Calculated properties

crystal  symmetry  case  method  remark  result  observed
rutile SnO2  P42/mnm  +3% biaxial strain in the (001) plane, other dimensions held  rigid-ion Morse (force field)  -  energy relative to the unstrained structure 30.12 meV atom⁻¹; avg. in-plane stress (+ = tension) 12.39 GPa  -
GeSiC2  P-4m2  +1% uniaxial strain along [001], other dimensions held  PET-MAD-S 1.6 (machine-learned potential)  -  energy relative to the unstrained structure 1.230 meV atom⁻¹; uniaxial stress (tension positive) 3.471 GPa  -
BeZnSeTe  P3m1, no. 156  -1% isotropic strain within the (0001) plane  PBEsol on HSE06 bands + spin-orbit coupling  -  mean mobility of electrons over crystal directions at 300 K 844.1 cm² V⁻¹ s⁻¹; electron mobility μ_n (avg. in strained plane, T = 300 K) 818.2 cm² V⁻¹ s⁻¹; electron mobility μ_e normal to the strain plane at 300 K 896.0 cm² V⁻¹ s⁻¹; directionally averaged hole mobility at 300 K 236.5 cm² V⁻¹ s⁻¹; average hole mobility in the strained plane at 300 K 306.3 cm² V⁻¹ s⁻¹; hole mobility μ_⊥ at 300 K (perpendicular to the strain plane) 96.92 cm² V⁻¹ s⁻¹  -
2H-silver gallium oxide  -  -  DFT-PBEsol  -  lowest q = 0 optical phonon frequency ν_opt (minus sign if imaginary) 36.46 1/cm; orientation-averaged phonon thermal conductivity at 300 K 21.95 W/(m K); lattice contribution to the thermal conductivity normal to the c axis at 300 K 19.75 W/(m K); κ_ph ∥ c at 300 K 26.35 W/(m K); Tr(κ_L)/3 at 300 K with zero isotopic mass variance 22.25 W/(m K)  -
WSeTe  R3m, no. 160  -  PET-OMat-S+D3(BJ) (machine-learned potential)  -  formation energy per atom -0.3 eV atom⁻¹  -
Al4PSb3  R3m, no. 160  -  r²SCAN+rVV10  doubtful: it includes the strain energy of another functional's geometry  formation energy per atom -0.3 eV atom⁻¹  -
wurtzite beryllium sulfide  -  -  DFT-PBEsol  -  theoretical lowest direct bandgap 5.027 eV  -
CsMgF3  Pm-3m  -  PET-MAD-S 1.6+D3(BJ) (machine-learned potential)  -  formation energy per atom -3.5 eV atom⁻¹  -
ZrPtSi  F-43m, no. 216  -  DFT-PBEsol  -  B_0 169 GPa  -
rutile germanium dioxide  P42/mnm, no. 136  +3% isotropic strain within the (001) plane  DFT-PBEsol  -  unit-cell parameter a 4.554 Å; c 2.836 Å; theoretical density 5.908 g/cc; avg. NN distance r_NN 1.877 Å; d_min(Ge–first shell) 1.877 Å; d_max from Ge to its first coordination shell 1.991 Å  unstrained GeO2 (tetragonal, P42/mnm): a = 4.404, c = 2.858 Å; unstrained GeO2 (α, tetragonal, P42/mnm): density = 6.239 g/cm³ (293 K)
wurtzite boron phosphide  P63mc, no. 186  -3.6% biaxial strain parallel to (11-20), zero out-of-plane strain  DFT-PBEsol  -  theoretical lowest direct bandgap 2.264 eV  BP (F-43m): smallest direct gap = 4.25 eV (film, photo- and electroreflectance)
ZrNbC2  P-3m1, no. 164  -  DFT-PBEsol  without LO-TO splitting  top zone-centre optical mode 616 1/cm  -
Ti2RuCu  P4/mmm, no. 123  -  DFT-PBEsol  -  formation energy per atom -0.4 eV atom⁻¹  -
HfSiS  P4/nmm  -  DFT-PBEsol  -  elastic tensor component C44 98.82 GPa; ν_VRH 0.220; longitudinal sound speed in the polycrystalline material 5.910 km s⁻¹; v_t (polycrystal) 3.541 km s⁻¹; θ_D from elastic constants 461.4 K  -
rock-salt RbF  Fm-3m  -  DFT-PBEsol  -  B_0 29 GPa  bulk modulus = 26.2 GPa (NaCl structure, 298 K, adiabatic)
TaGeSi  P4/nmm, no. 129  -  DFT-r2SCAN  -  ρλ product along [001] 17.31 10⁻¹⁶ Ω m²  -